Simulation summary

Formula	Symmetry	Case	Method	Electron affinity [eV]	experimental value
rhombohedral InGa2Al2P5(11-20)	R3m	3.9 Å thick film	GGA-PBEsol	3.81	-
rhombohedral Hg2Zn3S5(11-20)	R3m	7.8 Å thick film	GGA-PBEsol	4.42	-
orthorhombic tin monoxide (SnO)	Pmn2_1	freestanding sheet, 2-layer slab	r2SCAN+rVV10	3.15	SnO (P4/nmm): electron affinity = 3.8 eV (printed film about 4 nm thick, UPS)
monoclinic scandium oxide (Sc2O3)	C2/m	(100)-oriented surface, 16.9 Å thick film	r²SCAN	2.54	-
wurtzite zinc oxide(10-10)	-	8.5 Å thick film	PBE+D3	4.78	electron affinity = 4.6 eV (single crystal, (10-10) face, sputtered and annealed, extrapolated to time zero after annealing, ARUPS)
α-quartz germanium dioxide(0001)	-	9.5 Å thick film	HSEsol	4.15	-
CsCl-type potassium chloride(110)	-	13.2 Å thick film	r2SCAN+D4	0.73	KCl (Fm-3m): electron affinity = 0.6 eV (published photoelectric threshold minus luminescence-excitation gap)
trigonal SnSi2Ge3(11-20)	P3m1	H-capped slab of thickness 6.1 Å	GGA-PBEsol	3.29	-
trigonal CdZnS2(11-20)	P3m1	5.9 Å thick film	PBE0@PBE	3.13	-
rhombohedral TlGaPAs(11-20)	R3m	4.1 Å thick film	PBE+D3(BJ)	3.94	-
epsilon-bismuth oxide(001)	-	11.2 Å thick film	GGA-PBEsol	3.93	-
HfTiO4	C2/m	(001) surface, 6.5 Å film	optB88-vdW	4.73	-
trigonal Al6SbAs5(10-10)	P31m	18.3 Å thick film	revPBE	3.72	-
WZ aluminum arsenide(10-10)	-	6.9 Å thick film	LAK	3.56	AlAs (F-43m): electron affinity = 3.5 eV (approximate value)
rhombohedral Al5As4Sb(11-20)	R3m	4.1 Å thick film	HSE	3.52	-
4H-silicon carbide(10-10)	P6_3mc	H-capped slab of thickness 5.4 Å	WC	1.98	-